In the lab, CrI2 (Cmc21) shows an ordered moment of 2.95 μB (for Cr, 8 K, time-of-flight neutron powder diffraction).
Q: What does r2SCAN+U+rVV10 give for orthorhombic chromium(II) iodide?
A: The largest on-site spin moment (sphere-integrated) is 3.73 μB and the relative energy of the lowest-lying non-altermagnetic spin structure (lowest altermagnet taken as zero) is -7.9 meV per magnetic atom.

Task: estimate the r²SCAN result for Al₅RuFe₄ [P4/mmm].
Answer: largest on-site spin moment (sphere-integrated) 2.24 μB

Task: estimate the r²SCAN result for La3Al2Ge2 [Immm].
Answer: largest on-site spin moment (sphere-integrated) 0.20 μB

Q: What does r²SCAN give for PaOCl₂ [Pbam]?
A: The largest on-site spin moment (sphere-integrated) is 0.81 μB and the relative energy of the lowest-lying non-altermagnetic spin structure (lowest altermagnet taken as zero) is -0.4 meV per magnetic atom.

Task: estimate the r2SCAN+U result for sodium manganese silicate [Pc].
Answer: largest on-site spin moment (sphere-integrated) 4.04 μB and relative energy of the lowest-lying non-altermagnetic spin structure (lowest altermagnet taken as zero) -1.0 meV per magnetic atom

Task: estimate the r2SCAN+rVV10 result for MnSbS3 [Pnma].
Answer: largest on-site spin moment (sphere-integrated) 3.55 μB and relative energy of the lowest-lying non-altermagnetic spin structure (lowest altermagnet taken as zero) -67 meV per magnetic atom

Q: What does r²SCAN give for Mo2CoIr5 [Amm2]?
A: The largest on-site spin moment (sphere-integrated) is 1.71 μB.

Task: estimate the r2SCAN+U+rVV10 result for CdMnInBr5 [C2/c].
Answer: largest on-site spin moment (sphere-integrated) 4.42 μB

Task: estimate the r²SCAN result for BiRuO4 [Cmcm].
Answer: largest on-site spin moment (sphere-integrated) 1.13 μB

Q: What does r²SCAN give for Cr3Ni7 [C2/m]?
A: The largest on-site spin moment (sphere-integrated) is 2.54 μB.

Q: What does r2SCAN+rVV10 give for MnCoTe₂ [P4̄m2]?
A: The largest on-site spin moment (sphere-integrated) is 3.87 μB.

Task: estimate the r2SCAN+rVV10 result for GdSBr [P21/c].
Answer: largest on-site spin moment (sphere-integrated) 6.97 μB and relative energy of the lowest-lying non-altermagnetic spin structure (lowest altermagnet taken as zero) -0.5 meV per magnetic atom

Task: estimate the r²SCAN result for ZnPtCoTi [F4̄3m].
Answer: largest on-site spin moment (sphere-integrated) 1.59 μB

Q: What does r²SCAN give for Al₃Co₂Mn [P4/mmm]?
A: The largest on-site spin moment (sphere-integrated) is 2.78 μB.

Task: estimate the r²SCAN result for SnFe₂MnC [C2/m].
Answer: largest on-site spin moment (sphere-integrated) 2.84 μB

Q: What does r2SCAN+U give for Mo₂MnBaO₈ [R3̄]?
A: The largest on-site spin moment (sphere-integrated) is 4.23 μB.

Q: What does r²SCAN give for Pd₅NiSe [P4/mmm]?
A: The largest on-site spin moment (sphere-integrated) is 1.40 μB.

Q: What does r²SCAN give for AlPtIrMn [I4̄m2]?
A: The largest on-site spin moment (sphere-integrated) is 3.86 μB.

Task: estimate the r2SCAN+U result for V₂SrF₆ [P3̄1m].
Answer: largest on-site spin moment (sphere-integrated) 2.27 μB

Task: estimate the r²SCAN result for Rb2OsF6 [P-3m1].
Answer: largest on-site spin moment (sphere-integrated) 0.99 μB

Q: What does r2SCAN+rVV10 give for RhNaKCl₆ [P312]?
A: The largest on-site spin moment (sphere-integrated) is 0.57 μB.

Task: estimate the r2SCAN+rVV10 result for TiCrBa₂Se₆ [P3̄m1].
Answer: largest on-site spin moment (sphere-integrated) 2.72 μB

Task: estimate the r²SCAN result for Sn₄Ga₂Mn₆Zr [P6/mmm].
Answer: largest on-site spin moment (sphere-integrated) 3.63 μB and relative energy of the lowest-lying non-altermagnetic spin structure (lowest altermagnet taken as zero) -81 meV per magnetic atom

Task: estimate the r²SCAN result for MnScSi [P4/nmm].
Answer: largest on-site spin moment (sphere-integrated) 3.30 μB